| formula | symmetry | system | functional | remark | result | experiment |
|---|---|---|---|---|---|---|
| LiB6 | Pm-3m | (110) surface | r2SCAN | - | E_vac − E_F 4.85 eV | - |
| Pd8Te | I4/mmm | (301) surface | r2SCAN | - | E_surf 1.25 J m-2 | - |
| Ga9Rh2Sc3 | Immm, no. 71 | - | r2SCAN | - | second-largest principal plasma energy ħω_p as a fraction of the largest 0.83; solar-weighted absorptance of a planar surface 44 %; T_vis (daylight, 10 nm thick film) 17 %; localised surface plasmon Q factor (−ε_1/ε_2) for 633 nm light 0.00; reflectivity R(λ = 633 nm) 56 %; difference in %R between polarizations (λ = 633 nm) 5 points | - |
| ScTiB4 | P6/mmm | - | r2SCAN+rVV10 | - | volume per atom 9.2 A^3/atom | - |
| InS3Si | P-31m, no. 162 | - | r2SCAN+rVV10 | without LO-TO splitting | ω_max(Γ) 589 cm⁻¹ | - |
| Ga2Si2O7 | C2/c | - | r2SCAN | - | formation enthalpy -2.56 eV/atom | - |
| Lu6Zn23 | Fm-3m, no. 225 | - | r2SCAN, for the best-conducting or the mean polarisation | above a zero of ε1 at 0.73 eV that is too damped to count | energy of the lowest-lying plasmon mode for the most conducting or the mean polarization 13.44 eV | - |
| GeO5Sb2 | Pnma, no. 62 | - | the Bethe-Salpeter equation (on r2SCAN's bands) | - | S_1 exciton binding energy (BSE) 0.258 eV; energy of the lowest singlet exciton relative to the lowest triplet 82.0 meV; E(first non-dark singlet) − E(S_1) 186 meV | - |
| Hg3MgSe4 | I-42m, no. 121 | temperature: 300 | Boltzmann equation in r2SCAN+rVV10 | - | average relative linewidth ⟨Γ/ω⟩ at 300 K from the r2SCAN phonon Boltzmann equation 11.80 % | - |
| La5Te7 | C2/m | - | r2SCAN+rVV10 | - | formation enthalpy -1.83 eV/atom | - |
| Br6FeIr | C2, no. 5 | - | r2SCAN+U+rVV10 | - | bulk modulus B 21 GPa | - |
| orthorhombic BaSi2 | - | - | HSE06 | - | calculated E_g^dir 1.41 eV; calculated E_g^SOC 1.28 eV | band gap 1.24 eV (diffuse reflectance); BaSi2 (Pnma): smallest direct gap 1.39 eV (film, 500 nm, 295 K, direct absorption edge from photocurrent spectrum) |
| Mo5Nb3 | Im-3m, no. 229 | gap: HSE06 | an index that was given by hand | with an index that was given by hand | mask ΔBF between two pitches 9.4 nm; thickness for OD 3 at 193 nm 36 nm; dense-line contrast of the mask 91.3 %; film refractive index at 193 nm 1.60; imaginary part of the film's refractive index at 193 nm 2.95 | - |
| SiW2 | Fddd, no. 70 | - | r2SCAN | - | bulk modulus B 300 GPa | - |
| As2La | P21/c, no. 14 | - | HSE06 | - | calculated energy band gap 0.40 eV | - |
| Ti3Sn2O10 | Cmm2 | - | r2SCAN, of the electrons alone, at long wavelengths | - | optical anisotropy Δn 0.187; index of refraction (n) 2.366 | - |
| V5GaC2 | Amm2 | - | r2SCAN | - | volume per atom 11.8 A^3/atom | - |
| B6Co20Mn3 | Fm-3m, no. 225 | - | phonons alone in PBEsol, with the spins held in order, at 300 K | - | phonon-limited electrical resistivity at 300 K 138.71 μΩ·cm | - |
| AsC2F13S | P21/c, no. 14 | - | HSE06+D3 | - | volume per atom 14.1 A^3/atom | - |
| AlFO4Sr3 | I4/mcm, no. 140 | - | r2SCAN | - | bulk modulus B 100 GPa | - |
| NaNb2O4 | Pbcm, no. 57 | - | r2SCAN, intrinsic part, bands filled at 300 K | without its moments | unconventional spin Hall conductivity (r²SCAN, spin polarisation along the spin flow) 4 ħ/e S/cm; spin-Hall conductivity (SHC) at the r²SCAN level 5 ħ/e S/cm | - |
| Cd2Hg2Te5Zn | I-4m2, no. 119 | - | an optimally tuned hybrid (PBE-based) | - | tuned fraction of short-range exact exchange 31.2 %; second central moment of the Wannier function used in the tuning procedure 3.72 Å² | - |
| In2MoO6 | P42/mnm | - | r2SCANh, of the electrons alone, at long wavelengths | - | optical anisotropy Δn 0.116; index of refraction (n) 2.302 | - |
| GeSc4Te4 | P41, no. 76 | - | r2SCAN+rVV10 | - | density ρ 5.31 g cm⁻³; energy above the convex hull of competing phases 6 meV atom⁻¹; cohesive energy 4.77 eV/atom; density of states at the Fermi level 0.08 per eV per atom | - |
| O4Y2 | C2/m, no. 12 | (2 0 1) facet | r2SCAN+rVV10 | - | E_surf 1.26 J m-2 | - |
| Bi4SnTe7 | P-3m1, no. 164 | - | r2SCAN+rVV10 with the gap of HSE06, with independent particles | - | maximum principal long-wavelength index of refraction 5.35; E_0 (Wemple-DiDomenico model) 2.0 eV | - |
| GeSe4Th5 | Immm, no. 71 | (0 1 0) facet | r2SCAN | - | E_vac − E_F 2.86 eV | - |
| ErO2Rb | R-3m, no. 166 | - | PBEsol, with the gap widened to HSE06's | 4f levels left out | ε_∞ (scissor-corrected to the HSE06 gap) 3.4; ε_static (E_g widened to the HSE06 value) 18.0 | - |
| Hf4NO | P21/c, no. 14 | (1 0 -1) facet | r2SCAN | - | E_vac − E_F 3.80 eV | - |
| double perovskite Ba2O6OsZn | - | - | r2SCAN | - | rigidity modulus 62 GPa; tensile modulus 162 GPa | - |
| In3VO6 | R-3 | start: HSE06 | DFT (HSE06) | - | E_g (HSE06 starting point for G₀W₀) 1.54 eV | - |
| Al9Co3Nd2 | Cmcm, no. 63 | - | r2SCAN | - | density ρ 5.21 g cm⁻³; energy above the convex hull of competing phases 24 meV atom⁻¹; density of states at the Fermi level 0.45 per eV per atom | - |